Calculated properties

r2SCAN+SOC gives CrBaLi2O4 (#121) a net magnetic moment μ of 0.25 Bohr magnetons per atom.
r2SCAN predicts that AlB4As5 (#44) has a volume per atom of 15.4 Å^3/atom.
r2SCAN predicts that MnZnF4 (C2/c) has a CBM effective mass of 0.47 m₀.
PBEsol predicts that InAuS2 (#84) (ε_biax = +1% in the (001) plane) (remark: doubtful: it relaxed to a cell whose proportions differ from the given one's by over 8%) has a volume per atom of 29.4 Å^3/atom.
r2SCAN+D3(BJ) gives C6Cl2N2S4 (#14) (at 2 GPa) an a-axis lattice constant of 3.621 Å, a unit-cell edge length b of 7.644 Å, a unit cell dimension c of 15.32 Å, a volumetric mass density of 2.366 g/cm^3, an average nearest-neighbor distance of 1.488 Å and a minimum first-shell distance around Cl of 1.708 Å. In experiments on C6Cl2N2S4 (P21/c), a = 3.85, b = 7.958, c = 15.528 Å (293 K, X-ray diffraction, on the paper's own axes).
rVV10 predicts that C14H14N4O6 (#2) (at 1.5 GPa) has a calculated band gap Eg of 1.78 eV.
r2SCAN+rVV10 gives SnHgS (#63) (at 1.5 GPa) a calculated band gap Eg of 0.00 eV.
PBEsol gives ordered Ir2Si0.5Ge0.5 (#31) (+5.4% [100]/[001] shear strain) a calculated band gap Eg of 0.00 eV.
MS1 gives InAl2N2As (P3m1) (on the lattice of InAl2N2P) a mean density of states in a window of roughly ±0.2 eV centred on EF of 0.090 states/eV per atom.
r2SCAN gives ordered Rb0.5K0.5CuF3 (#97) (at 4 GPa) a mean density of states in a window of roughly ±0.2 eV centred on EF of 0.342 states/eV per atom and a largest local magnetic moment (spin contribution) of 0.000 μ_B.
PBEsol gives BiOF (#166) a calculated band gap Eg of 2.92 eV. In experiments on BiOF (P4/nmm), the band gap is 3.4 eV.
HSE06 gives Hg4ZnMgTe6 (#8) a formation energy from the elements of -0.45 eV per atom.